According to optPBE-vdW, Gd3O (#182) has a V/N of 24.3 Å3/atom. At the r²SCAN level, RuAl3 (P63/mmc) shows a V/N of 15.2 Å3/atom. According to HSE06+D3(BJ), laitakarite (Bi4Se3) (ε_biax = +1% in the (10-10) plane) has a V/N of 29.0 Å3/atom. Experimentally, unstrained Bi4Se3 (R-3m) has a volume of 30.08 Å³/atom (diffraction). According to HSE, TaV5Rh2 (#115) (ε_biax = -1% in the (001) plane) has a calculated energy band gap of 0.00 eV. According to DFT-LDA, Hf2Ir2Co2SnAl (#115) has a N(E) within ~0.2 eV of EF of 0.759 states/eV per atom, a spin polarisation of the electronic states near the Fermi level of -18.46 % and a largest atomic spin magnetic moment of 0.888 μ_B. According to r²SCAN, SiGe3 (#156) has a V/N of 22.0 Å3/atom. At the TM level, FrKAlAgCl6 (#216) shows a formation energy of -1.62 eV per atom. At the TPSS level, Ag2NiAu (#123) (P = 3 GPa) (remark: doubtful: the average over energy may be far from the value at the Fermi level itself, and can even change the other way) shows a N(E) within ~0.2 eV of EF of 0.618 states/eV per atom. At the r²SCAN level, AlGa2 (I4/mmm) (on the lattice of InGa2) shows an average nearest-neighbor distance of 2.976 angstrom and a ⟨dNN⟩ (Al site, 12-fold coordination) of 3.031 angstrom. According to HSE, Ca5Pb4Al (#123) has a V/N of 29.2 Å3/atom. According to r²SCAN, Zn2SSe (#36) has a ΔE vs. Pm order of 2.252 meV/atom. At the AM05 level, LuNi2 Laves phase (Fd-3m) shows a calculated energy band gap of 0.00 eV.